MgSiO3 in R3c | rigid-ion Morse (force field) | C44: 77.36 GPa | Poisson's ratio (Hill): 0.305 | polycrystalline longitudinal sound velocity: 9.423 km/s | v_t (polycrystal): 4.990 km/s | Debye characteristic temperature from elastic data: 801.4 K [measured: MgSiO3 (Pnma): longitudinal speed of sound 11.03 km/s (isotropic average of Brillouin elastic constants); MgSiO3 (enstatite, Pbca): Poisson's ratio 0.22, Debye temperature 734 K (298 K, from elastic constants); MgSiO3 (perovskite, Pnma): transverse speed of sound 6.69 km/s (298 K, isotropic average)]
ordered Sc0.5In0.5N in R-3m, No. 166 | PET-OMAD-S (machine-learned potential) | C44: 82.30 GPa | Poisson's ratio (Hill): 0.258 | polycrystalline longitudinal sound velocity: 6.919 km/s | v_t (polycrystal): 3.951 km/s | Debye characteristic temperature from elastic data: 573.5 K
Li2GaPTe in P4/mmm | SevenNet-0 (machine-learned potential) | C44: 10.59 GPa | Poisson's ratio (Hill): 0.312
Ag1 Co2 Ni1 in P3m1, No. 156 | EAM (force field) | C44: 42.89 GPa
wurtzite Si0.5Ge0.5 in P6_3mc, No. 186 | GFN1-xTB (tight binding) | C44: 29.87 GPa | Poisson's ratio (Hill): 0.284 | polycrystalline longitudinal sound velocity: 5.924 km/s | v_t (polycrystal): 3.251 km/s | Debye characteristic temperature from elastic data: 378.6 K
ordered Cd0.5Hg0.5S0.5Te0.5 in P3m1, No. 156 | DFT-PBEsol (remark: doubtful) | C44: 10.89 GPa | Poisson's ratio (Hill): 0.385 | polycrystalline longitudinal sound velocity: 3.096 km/s | v_t (polycrystal): 1.338 km/s | Debye characteristic temperature from elastic data: 145.3 K
InGa4AlN6 in P3m1 | PET-OMat-S (machine-learned potential) | C44: 84.47 GPa | Poisson's ratio (Hill): 0.245 | empirical Vickers hardness estimate: 14.97 GPa
Co1 Fe2 Pd1 in P4/mmm, No. 123 | EAM (force field) | C44: 98.48 GPa
ordered W0.5Mo0.5B2 in R3m, No. 160 | PET-MAD-S 1.6 (machine-learned potential) | C44: 199.3 GPa
Bi1 La1 Sr1 in I4/mmm, No. 139 | PET-OMat-S (machine-learned potential) | C44: 21.21 GPa | Poisson's ratio (Hill): 0.232 | polycrystalline longitudinal sound velocity: 2.953 km/s | v_t (polycrystal): 1.745 km/s | Debye characteristic temperature from elastic data: 172.5 K
TlGaSSe in P3m1 | SevenNet-0+D3(BJ) (machine-learned potential) | C44: 7.18 GPa | Poisson's ratio (Hill): 0.355
InAlO3 in R3c | MACE-MPA-0+D3(BJ) (machine-learned potential) | C44: 91.21 GPa
Cl1 N1 Zn2 in R3m, No. 160 | PET-OMAD-S+D3(BJ) (machine-learned potential) | C44: 3.39 GPa | Poisson's ratio (Hill): 0.385
N2 Ta1 V1 in P-6, No. 174 | PET-OMat-S (machine-learned potential) | C44: 175.4 GPa
As1 Hg2 I1 in R3m, No. 160 | PET-MAD-S 1.6 (machine-learned potential) | C44: 2.86 GPa
ordered PbSi1.5Ge0.5 in P-6m2, No. 187 | PET-OMat-S (machine-learned potential) | C44: 13.09 GPa | ω_max(Γ) of the simulation cell: 410.8 1/cm | mixing energy relative to PbGe2 and PbSi2 in the P-6m2 structure: 14.09 meV per atom
ordered Ge0.5SiSn0.5C in P3m1, No. 156 | MACE-MPA-0 (machine-learned potential) | C44: 26.45 GPa
Co1 Cu1 in P-6m2, No. 187 | MEAM (force field) | C44: 52.06 GPa | Poisson's ratio (Hill): 0.354 | polycrystalline longitudinal sound velocity: 5.673 km/s | v_t (polycrystal): 2.695 km/s | Debye characteristic temperature from elastic data: 398.6 K
Al1 Au1 O2 in R-3m, No. 166 | MACE-MPA-0 (machine-learned potential) | C44: 43.30 GPa
Au1 Cu1 Sn2 in P-3m1, No. 164 | PET-OMAD-S (machine-learned potential) | C44: 36.45 GPa
In3 O6 Sc1 in R3, No. 146 | DFT-PBEsol | C44: 65.68 GPa | Poisson's ratio (Hill): 0.328 | polycrystalline longitudinal sound velocity: 6.346 km/s | v_t (polycrystal): 3.210 km/s | Debye characteristic temperature from elastic data: 461.6 K
Cd1 I4 Rb2 in I4/mmm, No. 139 | PET-MAD-S 1.6 (machine-learned potential) | C44: 0.83 GPa | ω_max(Γ) of the simulation cell: 115.8 1/cm | Poisson's ratio (Hill): 0.364
ordered Sc0.8Al0.1Ga0.1N in R-3m, No. 166 | SevenNet-l3i5+D3(BJ) (machine-learned potential) | C44: 112.7 GPa | ω_max(Γ) of the simulation cell: 755.6 1/cm | Poisson's ratio (Hill): 0.262 | polycrystalline longitudinal sound velocity: 8.953 km/s | v_t (polycrystal): 5.085 km/s | Debye characteristic temperature from elastic data: 762.6 K
ordered In0.5AlGa0.5O3 in R3, No. 146 | SevenNet-l3i5 (machine-learned potential) | C44: 82.64 GPa | ω_max(Γ) of the simulation cell: 670.2 1/cm | mixing energy relative to InAl3O6 and InGa3O6 in the R3 structure: 10.05 meV per atom | Poisson's ratio (Hill): 0.297 | polycrystalline longitudinal sound velocity: 7.614 km/s | v_t (polycrystal): 4.088 km/s
Al3 As4 Ga3 P2 in P3m1, No. 156 | SevenNet-l3i5 (machine-learned potential) | C44: 26.75 GPa
ZnAlInSe4 in I-4 | DFT-r2SCAN | C44: 28.96 GPa | ω_max(Γ) of the simulation cell: 361.9 1/cm | mixing energy relative to ZnIn2Se4 and ZnAl2Se4 in the I-4 structure: 2.620 meV per atom | Poisson's ratio (Hill): 0.263 | polycrystalline longitudinal sound velocity: 3.821 km/s | v_t (polycrystal): 2.167 km/s
Al1 As2 In2 Sb1 in P3m1, No. 156 | PET-MAD-S 1.6+D3(BJ) (machine-learned potential) | C44: 24.23 GPa | Poisson's ratio (Hill): 0.301 | empirical Vickers hardness estimate: 3.950 GPa
Bi1 Ga1 O3 in R32, No. 155 | MACE-MPA-0+D3(BJ) (machine-learned potential) | C44: 31.09 GPa | ω_max(Γ) of the simulation cell: 567.6 1/cm
InAl3O6 in R3 | SevenNet-l3i5 (machine-learned potential) | C44: 94.51 GPa
SnC2Si9 in P3 | GFN1-xTB (tight binding) | C44: 40.43 GPa | ω_max(Γ) of the simulation cell: 656.8 1/cm | mixing energy relative to SnSi3 and CSi3 in the P3 structure: -40.36 meV per atom | Poisson's ratio (Hill): 0.299 | polycrystalline longitudinal sound velocity: 7.848 km/s | v_t (polycrystal): 4.200 km/s
chalcopyrite MgGeP2 | PET-OMat-S (machine-learned potential) | C44: 45.63 GPa | Poisson's ratio (Hill): 0.276 | polycrystalline longitudinal sound velocity: 6.066 km/s | v_t (polycrystal): 3.376 km/s | Debye characteristic temperature from elastic data: 396.0 K
ZnGeN2 in R3m | MACE-MPA-0+D3(BJ) (machine-learned potential) | C44: 61.61 GPa